Simulation summary

[LDA] C [R3̄m]: mean atomic volume = 9 Å3/atom [expt.: C (Fd-3m): volume 5.67 Å³/atom (293 K, diffraction)]
[PET-OMAD-S (machine-learned potential)] In₂AlAsSb₂ [P3m1]: mean atomic volume = 30 Å3/atom
[PBEsol] ordered Sn₀.₇₅Si₀.₂₅S₂ [C2]: mean atomic volume = 25 Å3/atom
[SevenNet-l3i5 (machine-learned potential)] HfSnO₄ [C2/m]: mean atomic volume = 14 Å3/atom